Simulation summary

When ordered In₀.₄Ga₀.₄Al₀.₂P [R3m, #160] ((0001) in-plane biaxial strain of -1.2%) is calculated with PET-OMat-S (machine-learned potential), the mean atomic volume is 22.6 Å³/atom.

When ordered Hf₀.₅Zr₀.₅O₂ [P4̄m2, #115] is calculated with DFT (PBE), the elastic tensor component C11 is 350.6 GPa, the elastic tensor component C12 is 220.6 GPa, the elastic tensor component C13 is 55.05 GPa, the elastic tensor component C33 is 264.1 GPa and the elastic tensor component C44 is -2.78 GPa.

We ran HSE06 hybrid DFT on NaVSe₂ (sodium vanadium selenide) [R3̄m, #166] and found that its maximum local spin moment is 1.843 Bohr magnetons.

When Co5Al2Cu [P3m1] is calculated with EAM (force field), the K0 is 103 GPa.

We ran DFT (PBE) on rutile SnO2 [P42/mnm] and found that its a is 4.832 Å, its unit cell dimension c is 3.243 Å, its crystal density is 6.611 g cm⁻³, its avg. NN distance rNN is 2.092 Å, its shortest Sn–neighbor distance in the first coordination shell is 2.092 Å and its maximum distance from Sn to its first-shell neighbors is 2.095 Å. Experimentally, SnO2 (P42/mnm) has a = 4.72, c = 3.16 Å (rutile type) and a density of 7 g/cm³ (cassiterite, synthetic).

We ran DFT (PBE) on ZrSiC₂ [P3m1, #156] and found that its reciprocal of the direction-averaged inverse hole effective mass is 0.635 m_0.

We ran PET-OMat-S (machine-learned potential) on intermetallic Ag₅AuIn₂ [C222, #21] (under uniaxial strain of -0.8% in the [010] direction) and found that its mean atomic volume is 19.0 Å³/atom.

When MgCdZnO₃ (magnesium cadmium zinc oxide) [P3m1, #156] (ε_biax = +2% in the (112̄0) plane, all other strains zero) is calculated with SevenNet-0 (machine-learned potential), the E_strain is 9.534 meV per atom and the mean biaxial stress (tension positive) is 6.544 GPa.

We ran DFT (PBEsol) on ordered Sn₀.₅Ge₀.₁Si₀.₄ [R3m, #160] (remark: without LO-TO splitting) and found that its maximum zone-center phonon frequency (no LO-TO splitting) is 371 1/cm.

When alpha-GaPO4 [P3121] (+1.2% biaxial strain in the (0001) plane) is calculated with DFT-LDA, the mean atomic volume is 12.5 Å³/atom. As measured, unstrained GaPO4 (P3121) has a volume of 12.60 Å³/atom (173 K, diffraction).

We ran vdW-DF-C09 on HfTa₂Nb₄N₇ (hafnium tantalum niobium nitride) [Cm, #8] ((001) in-plane biaxial strain of -0.5%) and found that its density of electronic states g(E) within roughly 0.4 eV on either side of the Fermi level is 0.359 states/eV per atom.

We ran HSE06@PBE on Sr2Br3I [P-6m2] (+2.25% biaxial strain in the (10-10) plane, other dimensions held) and found that its computed energy band gap is 3.98 eV.

We ran HSE06@PBE on a sheet of GeSSe (remark: doubtful) and found that its conduction band minimum below the vacuum level is 5.39 eV.

When silicon carbide (SiC) [P3m1, #156] is calculated with DFT (PBEsol), the computed smallest direct gap is 2.747 eV. In the lab, SiC (3C, F-43m) shows a smallest direct gap of 6.0 eV (298 K).

We ran PET-OMat-S (machine-learned potential) on TiWSe₂ (titanium tungsten selenide) [P3̄m1, #164] and found that its frequency of the lowest Γ-point optical mode (negative values denote imaginary frequencies) is 121.3 1/cm.

We ran MACE-MPA-0 (machine-learned potential) on La₂RuAlO₆ (lanthanum ruthenium aluminum oxide) [Fm3̄m, #225] and found that its mean atomic volume is 11.9 Å³/atom.

When silver niobate (AgNbO₃) [Cmcm, #63] is calculated with MACE-MPA-0 (machine-learned potential), the enthalpy of formation is -1.92 eV per atom.

We ran r2SCAN meta-GGA on Hf₄Ni₇Ge₆ (hafnium nickel germanide) [Im3̄m, #229] (under uniaxial strain of -0.8% in the [001] direction) and found that its crystal density is 10.79 g cm⁻³, its avg. NN distance rNN is 2.511 Å, its shortest Ge–neighbor distance in the first coordination shell is 2.425 Å, its maximum distance from Ge to its first-shell neighbors is 2.480 Å and its mean ε_trans is 0.282 %.

We ran DFT (PBE) on B2 TiRu [Pm3̄m, #221] (ε_biax = -2.4% in the (001) plane, all other strains zero) and found that its computed energy band gap is 0.00 eV. Measurements on unstrained TiRu (B2, Pm-3m) find a band gap of 0 eV (a metal, no gap).

When intermetallic NiRu₂Co [P6̄m2, #187] (lattice parameters set to MoRu₂Co values) is calculated with DFT (PBE) (remark: doubtful: the run may have ended in a false, metastable or unconverged electronic or spin state), the density of electronic states g(E) within roughly 0.2 eV on either side of the Fermi level is 1.630 states/eV per atom, the average vF is 2.457 10⁵ m/s and the maximum local spin moment is 0.000 Bohr magnetons.

We ran DFT (PBEsol) on bismuth oxide (Bi₂O₃) [R3̄c, #167] and found that its mean atomic volume is 16.0 Å³/atom. In the lab, Bi2O3 (P-421c) shows a volume of 16.91 Å³/atom (diffraction).

We ran DFT (PBEsol) on antiperovskite silver sulfide iodide [Pm3̄m, #221] (remark: doubtful: it includes the strain energy of another functional's geometry) and found that its relative energy vs. the R32 polymorph is 51.19 meV per atom.

We ran PBE+D3(BJ) on platinum dioxide (PtO₂) [P6₃mc, #186] and found that its mean atomic volume is 12.1 Å³/atom.

When alpha-cadmium sulfate is calculated with DFT (PBE), the mean atomic volume is 13.0 Å³/atom. Measurements on it find a volume of 12.12 Å³/atom (diffraction).